r2SCAN0+SOC run on RbPtO₆Cl (P312, trigonal), -0.5% axial strain in the [0001] direction finished: calculated smallest direct gap = 4.378 eV
vdW-DF2 run on Ca₂Zn₃S₄Se (I4̄m2, tetragonal) finished: calculated smallest direct gap = 1.711 eV
B3LYP run on scandium indium aluminum nitride ScInAl₂N₄ (R3m, rhombohedral), biaxial ε∥ = +1.5%, (0001) plane finished: calculated smallest direct gap = 4.096 eV
hybrid DFT (HSE06) run on cadmium hafnium oxide Cd₂HfO₄ (C2/m, monoclinic) finished: calculated smallest direct gap = 3.341 eV
hybrid DFT (HSE06) run on Ac2YTl3Te6 (C2/m), +2% biaxial strain in the (010) plane, other dimensions held finished: calculated smallest direct gap = 2.217 eV, energy relative to the unstrained cell = 6.041 meV/atom, mean in-plane stress, positive in tension = 1.187 GPa
r2SCANh run on ordered Si₀.₅Ge₀.₅O₂ (P1, triclinic), +1% biaxial (100) strain at constant perpendicular cell length finished: calculated smallest direct gap = 6.149 eV
hybrid DFT (HSE06) run on ordered K₀.₂Na₀.₈I (R3̄m, rhombohedral) finished: calculated smallest direct gap = 4.638 eV
HISS+SOC run on lithium strontium arsenide LiSrAs (P4/nmm, tetragonal) finished: calculated smallest direct gap = 1.653 eV, shear modulus (Hill average) = 32.02 GPa, Young's modulus (Hill average) = 77.16 GPa, elastic constant C11 = 95.17 GPa, elastic constant C12 = 16.91 GPa, elastic constant C13 = 28.82 GPa
rev-vdW-DF2 run on β-GaSe (P6₃/mmc, hexagonal), initially P63/mmc finished: calculated smallest direct gap = 0.714 eV; vs experimental value: smallest direct gap 1.97 eV (powder, diffuse reflectance)
hybrid DFT (HSE06) run on Rb₂HfCl₄Br₂ (I4/m, tetragonal) finished: calculated smallest direct gap = 5.118 eV
r2SCAN+rVV10 run on magnesium yttrium selenide MgY₂Se₄ (R3̄m, rhombohedral) finished: calculated smallest direct gap = 2.081 eV
HSE06+D3 run on BCl (P42/nmc), at 1 GPa finished: calculated smallest direct gap = 4.269 eV
TPSSh run on ordered InP₀.₅As₀.₅ (C2/m, monoclinic) finished: calculated smallest direct gap = 0.797 eV
hybrid DFT (HSE06) run on cesium lanthanum indium iodide CsLaIn₂I₆ (R3, rhombohedral), biaxial ε∥ = +1.6%, (0001) plane finished: calculated smallest direct gap = 3.256 eV
DFT (r2SCAN) run on ordered Cs₀.₆Li₀.₄Br (Imm2, orthorhombic) finished: calculated smallest direct gap = 5.077 eV
DFT (PBEsol) run on zinc thallium selenide ZnTl₂Se₄ (P4̄2m, tetragonal) (remark: doubtful: the gap is so narrow that the bands may be crossed or inverted) finished: calculated smallest direct gap = 0.049 eV